DFT results

When monoclinic In3N7Sc4 (space group C2/m) is calculated with HSE06, the calculated smallest direct gap is 2.877 eV.

When tetragonal cesium superoxide (space group I4/mmm) (-2% isotropic strain within the (001) plane) is calculated with AM05, the calculated band gap is 0.00 eV.

We ran PBEsol on NaLiCu2Se2 (space group Immm) and found that its hole mass (harmonic mean over directions) is 0.891 m_e.

We ran PBE on orthorhombic Al2In2Sr (space group Imm2) and found that its volume is 26.0 Å³/atom.

When cubic tetranickel nitride (space group P-43m) is calculated with PBE, the density of states within about 0.2 eV of the Fermi level is 0.890 states/eV per atom.

When Sc2InAl2N5 (space group R3m) (R3m order with 12% unlike pairs) is calculated with PBEsol, the density is 5.281 g/cm³, the mean distance to the nearest neighbour is 2.152 Å, the lattice constant a is 3.088 Å and the lattice constant c is 75.10 Å.

When trigonal As2GaIn2N (space group P3m1) (external pressure of 4.5 GPa) is calculated with r²SCAN+rVV10, the calculated band gap is 0.00 eV.

We ran PBEsol on tetragonal CdS2Zn (space group P-4m2) (under biaxial strain of +2.25% in the (001) plane, other dimensions fixed) and found that its mean distance to the nearest neighbour is 2.420 Å, its shortest distance from Cd to its first shell of neighbours is 2.544 Å and its longest distance from Cd to its first shell of neighbours is 2.544 Å.

We ran PBEsol on Cs2PdC2 (space group P-3m1) and found that its hole mass (harmonic mean over directions) is 0.587 m_e.

We ran PBE+D3(BJ) on low cristobalite (silica) (remark: doubtful: it includes the strain energy of another functional's geometry) and found that its energy relative to the C2221 structure is -4.28 meV/atom.

We ran WC on HgBeS2 (space group P63mc) and found that its calculated band gap is 0.75 eV.

We ran revPBE on cubic CdNa2Pb (space group F-43m) and found that its energy of formation is -0.16 eV/atom.

We ran MACE-MPA-0 (machine-learned potential) on PtSn4 (space group Ccce) and found that its energy of formation is -0.29 eV/atom.

When cubic CoMo2 (space group Fm-3m) is calculated with PBE, the volume is 15.7 Å³/atom.

We ran MACE-MPA-0 (machine-learned potential) on tetragonal CaO2SeZr (space group P4/mmm) and found that its lowest optical phonon at the zone centre (negative if imaginary) is -203.7 cm⁻¹.

In the lab, AgGaTe2 (I-42d) shows a volume of 29.51 Å³/atom (diffraction). When orthorhombic silver gallium telluride (space group Ama2) is calculated with PBEsol, the volume is 30.0 Å³/atom.

When monoclinic Ag3Ca5EuSi5 (space group Cm) is calculated with PBE+U, the lattice constant a is 10.92 Å, the lattice constant b is 4.536 Å, the lattice constant c is 14.31 Å and the β of the conventional cell is 110.5 °.

When orthorhombic Fe2MnNi9 (space group Cmmm) (-1.5% isotropic strain within the (100) plane) is calculated with PBEsol, the net moment is 1.19 μB/atom.

When BiSbSeTe2 (space group R3m) is calculated with PBE+D3(BJ), the energy of formation is -0.25 eV/atom.

When orthorhombic CoS4V (space group Cmmm) is calculated with PW91, the calculated band gap is 0.00 eV.

When cubic technetium mononitride (space group Pm-3m) (external pressure of 1.5 GPa) is calculated with PBE, the density of states within about 0.2 eV of the Fermi level is 0.658 states/eV per atom.

We ran PBE on orthorhombic CNbSi (space group Fdd2) (external pressure of 1.5 GPa) (remark: doubtful) and found that its lattice constant b is 7.383 Å and its mean distance from the Nb site to its 3 nearest neighbours is 2.282 Å.

When tetragonal Cl2F2HgK2 (space group I4/mmm) is calculated with PET-MAD-S 1.6 (machine-learned potential), the energy of formation is -1.93 eV/atom.

In experiments on unstrained AlN (2H, P63mc), the band gap is 6.2 eV (300 K). When layered hexagonal aluminum nitride (space group P6_3/mmc) (+1.5% isotropic strain within the (10-10) plane) is calculated with HSE06@PBE, the calculated band gap is 4.33 eV.

We ran PW91 on orthorhombic Co3FeMnPd3 (space group Pmmm) (applied [100]–[001] shear of +4.5%) and found that its net moment is 1.41 μB/atom.

When tetragonal KNaS6Ta2 (space group P4/mmm) is calculated with PBEsol (remark: without LO-TO splitting), the top optical phonon is 440 cm-1.

When monoclinic B5CZr6 (space group C2/m) is calculated with SevenNet-l3i5 (machine-learned potential), the bulk modulus is 184 GPa.

We ran PBEsol on monoclinic Mg3O8Zn5 (space group Cm) (-1% strain applied along the [100] axis) and found that its mean electron mass is 0.22 m_e.

When rhombohedral AgBiClN (space group R3m) is calculated with rev-vdW-DF2, the volume is 19.5 Å³/atom.

We ran PBEsol on monoclinic GeHf2N8Si2Zr (space group C2) (-1% strain applied along the [010] axis) (remark: doubtful: the differences between the cells may be largely numerical noise or rounding) and found that its mean electron mass is 0.65 m_e.

We ran PBE+U on trigonal GeO8Ti3 (space group P3m1) (+2% isotropic strain within the (11-20) plane) (remark: doubtful) and found that its hole mass (harmonic mean over directions) is 1.496 m_e.

We ran PBE+U on tetragonal F6Mg2Ni (space group P4_2/mnm) and found that its largest spin moment on one atom is 1.850 μB.